Computed values

DFT-PBEsol predicts that W2MoO9 in Cmmm has a unit-cell parameter a of 7.393 Å, a cell length b of 12.77 Å, a lattice parameter c of 3.796 Å, a density ρ of 5.629 g/cm^3, a mean nearest-neighbour (NN) spacing of 1.898 Å and a shortest O–neighbor distance in the first coordination shell of 1.895 Å.

DFT-PBEsol predicts that delafossite platinum cobaltate has a computed VBM–CBM gap of 0.0 eV. When CoPtO2 (R-3m) is measured, the band gap is 0 eV (delafossite 3R, metallic, no gap).

DFT-PBE gives hexagonal barium vanadium sulfide in No. 194 a unit-cell parameter a of 6.724 Å, a lattice parameter c of 5.708 Å, a density ρ of 4.226 g/cm^3 and a mean nearest-neighbour (NN) spacing of 2.574 Å. When it is measured, a = 6.72, c = 5.61 Å (hexagonal, 298 K) and the density is 4.28 g/cm³ (hexagonal, X-ray diffraction).

HSE06@PBE gives cubic strontium stannate in No. 221 a computed VBM–CBM gap of 3.1 eV. Experiment gives SrSnO3 (Pnma) a band gap of 4.1 eV.

DFT-r2SCAN gives Mg2Cd3Te5 in R3m a directional harmonic mean hole mass ⟨1/mh*⟩⁻¹ of 0.321 m_e.

revPBE predicts that Ag2TaNbO6 in P4/m has a CBM effective mass of 0.42 m_e.

DFT-PBEsol predicts that cubic barium titanate has a density ρ of 6.179 g/cm^3, a mean nearest-neighbour (NN) spacing of 2.151 Å, a unit-cell parameter a of 3.972 Å and a smallest separation between any titanium atom and another atom of 1.986 Å. When it is measured, the density is 6.02 g/cm³ (cubic) and a = 3.98 Å (perovskite (E2_1), indexed as cubic perovskite type).

DFT-PBEsol gives fcc cobalt a DOS within ~0.2 eV of EF of 1.140 states/eV per atom, an avg. Fermi velocity vF of 3.774 10⁵ m/s, a DOS spin polarization near EF of -73.04 %, a VRH shear modulus G of 117.8 GPa, a VRH Young's modulus of 304.7 GPa and a second-order elastic constant C11 of 337.7 GPa. As measured, it has a Young's modulus of 199.7 GPa (β (fcc), 298 K) and a C11 of 225 GPa (298 K). As measured, Co (P63/mmc) has a shear modulus of 79 GPa.

rVV10 gives CaPd5 in No. 191 a mean atomic volume of 19 Å³ per atom. In the lab, CaPd5 (P6/mmm) shows a volume of 16.15 Å³/atom (diffraction).

DFT-r2SCAN gives Zn5Se4Te in No. 119 (sheared by +1.5% between the [110] and [001] axes) a directional harmonic mean hole mass ⟨1/mh*⟩⁻¹ of 0.295 m_e, an energy difference ΔE with respect to the unstrained lattice of 0.611 meV per atom and a shearing stress of 0.577 GPa.

DFT-PBE predicts that niobium arsenide in No. 187 has a DOS within ~0.2 eV of EF of 0.195 states/eV per atom.

DFT-PBEsol gives Ba3ZrRu2O9 in No. 194 (-1.2% equibiaxial strain in (0001)) a mean atomic volume of 13 Å³ per atom. In the lab, unstrained Ba3ZrRu2O9 (P63/mmc) shows a volume of 13.76 Å³/atom (diffraction).

DFT-PBE predicts that Hf5Al2C3 in No. 166 has an E_form of -0.8 eV atom⁻¹.

DFT (LDA) gives PbCd4Se5 in No. 44 (remark: doubtful) a CBM effective mass of 0.59 m_e.

DFT-PBEsol predicts that Mg2SnSiAs4 in No. 82 has a CBM effective mass of 0.09 m_e.

DFT (LDA) gives CoPt7Ni6 in C2/m (+1.5% uniaxial strain along [001], other dimensions held) a net magnetic moment μ of 0.5 μB per atom.

RPBE predicts that FeCo2Ni2 in I4/mmm (remark: doubtful: it includes the strain energy of another functional's geometry) has an E_form of 0.0 eV atom⁻¹.

DFT-PBE predicts that Mg6CuSn in Amm2 (+2% biaxial strain in the (001) plane) has a DOS within ~0.2 eV of EF of 0.400 states/eV per atom and a half-trace of the in-plane stress tensor (compression negative) of 1.145 GPa.

HSE06@PBE gives HfPtS4 in No. 10 (uniaxial strain ∥ [001]: -1.5%) a computed direct band gap of 1.726 eV.

PET-MAD-S 1.6 (machine-learned potential) gives Mg3PAs in Cmme (remark: without LO-TO splitting) an ω_max(Γ) of 380 cm-1.

DFT-PBE predicts that CsScSeTe in No. 69 has a mean atomic volume of 39 Å³ per atom.

DFT-PBEsol predicts that TiHfCN in No. 123 (+2% equibiaxial strain in (001)) has a mean atomic volume of 11 Å³ per atom.

DFT-PBE gives wurtzite cadmium telluride a mean atomic volume of 36 Å³ per atom. Experimentally, CdTe (F-43m) has a volume of 34.01 Å³/atom (diffraction).

PBE+U gives K2MnVF8 in No. 13 a net magnetic moment μ of 0.5 μB per atom.